cupric oxide (space group No. 131), uniaxial [100] strain of -2.4% by WC → volume 10.6 Å³ per atom [expt.: unstrained CuO (C2/c): volume = 10.11 Å³/atom (diffraction)]
CaGeN (space group P4/nmm), +3% uniaxial strain along [001] by WC → volume 16.1 Å³ per atom
SnGe (space group No. 44) by GFN1-xTB (tight binding) → volume 28.3 Å³ per atom
L12 Ni3Fe (space group Pm-3m), +2.4% biaxial strain in the (001) plane by MACE-MPA-0 (machine-learned potential) → volume 11.4 Å³ per atom [expt.: unstrained Ni3Fe (Pm-3m): volume = 11.14 Å³/atom (diffraction)]
Hf$_{2}$TaNbGe$_{2}$ (space group No. 71) by LDA → volume 17.4 Å³ per atom
chalcopyrite zinc silicon phosphide, +0.5% isotropic strain within the (001) plane by SOGGA11 → volume 19.1 Å³ per atom
CrNiP (space group No. 189) by PBEsol → volume 10.9 Å³ per atom
Ti4N2PSe (space group P-6m2) by PBEsol → volume 12.3 Å³ per atom
Ti$_{2}$MnFeRu$_{4}$ (space group No. 139) by r²SCAN → volume 13.8 Å³ per atom
GaAl$_{4}$P$_{5}$ (space group No. 82), -0.5% isotropic strain within the (110) plane by GFN1-xTB (tight binding) → volume 21.5 Å³ per atom
γ-CuTi-type TiAg by PBEsol → volume 16.6 Å³ per atom [expt.: TiAg (P4/mmm): volume = 17.17 Å³/atom (diffraction)]
PoAlGaS4 (space group I-4) by TM → volume 22.8 Å³ per atom
Al2PSb (space group P-4m2), -2% biaxial strain in the (110) plane by optPBE-vdW → volume 24.8 Å³ per atom
Ti$_{6}$Nb$_{2}$MoNi$_{3}$ (space group No. 65) by r²SCAN → volume 15.1 Å³ per atom
Au2GeS4Zn (space group I-42m) by vdW-DF-cx → volume 21.5 Å³ per atom
MgLaPdSi$_{2}$ (space group No. 22) by r²SCAN → volume 19.3 Å³ per atom